DFT results

Task: estimate the r2SCAN result for RbO<sub>3</sub>Cl in R3m.
Answer: theoretical band gap 5.73 eV

Measurements on SnSSe (alloy, P-3m1) find a band gap of 1.59 eV (nanostructure, diffuse reflectance).
Task: estimate the GW (G0W0 from PBE) result for Janus SnSSe in P3m1 ((0001) in-plane biaxial strain of +1%).
Answer: theoretical band gap 1.18 eV

Q: What does GLLB-SC give for layered LiRhO2 in R-3m?
A: The theoretical band gap is 2.76 eV.

Task: estimate the HSEsol result for K<sub>4</sub>ZnAsP in R3m.
Answer: theoretical band gap 1.49 eV